DFT results

GaRu2Pa (Fm-3m); r²SCAN; cell volume per atom 17 Å^3/atom
sulvanite-type NbCu3S4; r²SCAN; average electron effective mass 1.28 m0
SnClF (P21/m); rev-vdW-DF2; cell volume per atom 24 Å^3/atom; vs lab value: SnClF (Pnma): volume 22.59 Å³/atom (diffraction)
Bi2CdO4 (C2/m); r2SCAN+D4 (remark: without LO-TO splitting); maximum zone-center phonon frequency (no LO-TO splitting) 513 1/cm